First-principles data

Experiment gives unstrained BaFeO3 (cubic perovskite, Pm-3m) a saturation moment per atom of 0.7 μB (powder, in a saturating field, magnetisation). Calculations on cubic BaFeO₃ ((001) biaxial strain, ε = +1%) with PW91 yield a net magnetization of 0.7 μ_B/atom.
Calculations on hexagonal intermetallic Fe₂Mo (space group P6₃/mmc, No. 194) with GGA-PBE (remark: doubtful) yield a net magnetization of 0.4 μ_B/atom.
With GGA-PBE, we obtain for ZnMn2O4 (space group I41/amd) (+2.4% uniaxial strain along [001], other dimensions held) (remark: not the ground state) a net magnetization of 1.1 μ_B/atom.
Calculations on KMnSe2O8 (space group P-1) with PBE+U yield a net magnetization of 0.3 μ_B/atom.
With BLYP, we obtain for YBiCr2O6 (space group R3) (+2.4% biaxial strain in the (0001) plane) a net magnetization of 0.6 μ_B/atom.
As measured, Fe3Sn (P63/mmc) has a saturation moment per atom of 1.7 μB (single crystal, 2 K, SQUID magnetometry). With r²SCAN, we obtain for hexagonal Fe₃Sn a net magnetization of 2.0 μ_B/atom.
In the lab, unstrained YFe3 (R-3m) shows a saturation moment per atom of 1.31 μB. Calculations on rhombohedral intermetallic YFe₃ (space group R3̄m, No. 166) (under biaxial strain of +1.6% in the (0001) plane, other dimensions fixed) with GGA-PBE yield a net magnetization of 1.5 μ_B/atom.
Calculations on monoclinic potassium sodium nickel oxide (KNa₃NiO₃) (space group Cc, No. 9) with PBE+U yield a net magnetization of 0.2 μ_B/atom.